Within GGA-PBEsol, LiPSr (P6₃/mmc) is found to have a volume per atom of 21.5 Å3/atom.
CPRu₂Y (Cmcm) was studied in GGA-PBEsol, where its volume per atom equals 14.3 Å3/atom.
Mo₅Nb₆W (Immm) was studied in r²SCAN, where its volume per atom equals 16.7 Å3/atom.
Cd₃MgSe₄ (P4̄3m) was studied in PET-MAD-S 1.6 (machine-learned potential), where its volume per atom equals 28.1 Å3/atom.
BiGaSe3 (P21/m) was studied in r²SCAN, where its volume per atom equals 31.1 Å3/atom.
Au₃BiMg₂ (P4/mmm) was studied in GGA-PBEsol, where its volume per atom equals 19.3 Å3/atom.
Within PET-OMat-S (machine-learned potential), AlCu₂GaSe₂Te₂ (C2) is found to have a volume per atom of 25.2 Å3/atom.
LaY4As5 (C2/m) was studied in MACE-MPA-0 (machine-learned potential), where its volume per atom equals 25.9 Å3/atom.
Within SevenNet-l3i5 (machine-learned potential), BaSSe₂ (P4̄2₁m) is found to have a volume per atom of 28.3 Å3/atom.
Within rVV10, SiSe2 (P-4m2) is found to have a volume per atom of 25.4 Å3/atom. Experiment gives SiSe2 (Ibam) a volume of 28.25 Å³/atom (diffraction).
FePb₂Rh₄Zn (P4/mmm) was studied in MACE-MPA-0 (machine-learned potential), where its volume per atom equals 16.2 Å3/atom.
Within r²SCAN, PtTa (Cmcm) is found to have a volume per atom of 16.6 Å3/atom.